Computed values

DySBr (Pmmn), nanosheet, 1 monolayer by MACE-MPA-0 (machine-learned potential) (remark: doubtful: it includes the strain energy of another functional's geometry) => formation energy -2.13 eV per atom
CrMoW2C4 (P-62m) by PBEsol => formation energy -0.06 eV per atom
InY5Te4 (I4/m) by HSE06 (remark: doubtful: it includes the strain energy of another functional's geometry) => formation energy -1.39 eV per atom
SnCu2Sc2 (P4/mbm) by TM (remark: doubtful: it includes the strain energy of another functional's geometry) => formation energy -0.48 eV per atom
rhombohedral barium bismuthate (R-3) by vdW-DF2 (remark: doubtful: it includes the strain energy of another functional's geometry) => formation energy -2.05 eV per atom
Ta2Te3 (P2_1/m) by PET-OMat-S (machine-learned potential) (remark: doubtful: it relaxed to a cell whose proportions differ from the given one's by over 8%) => formation energy -0.31 eV per atom
Ga4Y5 (C2/m) by MACE-MPA-0 (machine-learned potential) => formation energy -0.60 eV per atom
barium zirconate (I4/mcm) by LDA (remark: doubtful: it includes the strain energy of another functional's geometry) => formation energy -3.79 eV per atom; vs measured: BaZrO3 (Pm-3m): formation enthalpy = -1779.5 kJ/mol (298 K)
Pd8NbTa3 (Immm) by r²SCAN+SOC (remark: doubtful: it includes the strain energy of another functional's geometry) => formation energy -0.44 eV per atom
Cd3Mg2S3Te2 (R3m) by r2SCAN => formation energy -0.93 eV per atom
wurtzstannite CZTS by WC => formation energy -0.52 eV per atom; vs measured: Cu2ZnSnS4 (I-4): formation enthalpy = -468 kJ/mol (at 298 K, by reaction calorimetry from simple sulphides)
CuCdTi4 (Pmmn) by PET-OMat-S (machine-learned potential) => formation energy -0.06 eV per atom
Al2Nb4CN (P-3m1) by PBEsol => formation energy -0.72 eV per atom
MoSSe (Pmma) by LDA (remark: doubtful: it includes the strain energy of another functional's geometry) => formation energy -0.92 eV per atom
Ti2Hf2Sr4O11 (Pm) by SevenNet-0 (machine-learned potential) => formation energy -3.13 eV per atom
Bi2I5Br (P1) by r²SCAN+D3(BJ) => formation energy -0.83 eV per atom
La3NOS2 (C2/m) by MACE-MPA-0 (machine-learned potential) => formation energy -2.45 eV per atom
Fe2TiZrH2 (C2/m) by SOGGA11 => formation energy -0.28 eV per atom
Co2Y3 (P-3m1) by OFR2 (remark: doubtful: it includes the strain energy of another functional's geometry) => formation energy -0.05 eV per atom
AlPdY (Pnma) by PET-OMat-S (machine-learned potential) => formation energy -0.89 eV per atom
VHf2Ge2 (P4/mbm) by PET-OMat-S (machine-learned potential) => formation energy -0.59 eV per atom
TaS2H (R3m), sheet, 1 layer by r²SCAN+D3(BJ) => formation energy -0.99 eV per atom
Sn3Pb3S2Se4 (P-3m1) by r2SCAN => formation energy -0.55 eV per atom
Ti3HfP5 (Cm) by PET-MAD-S 1.6 (machine-learned potential) => formation energy -1.11 eV per atom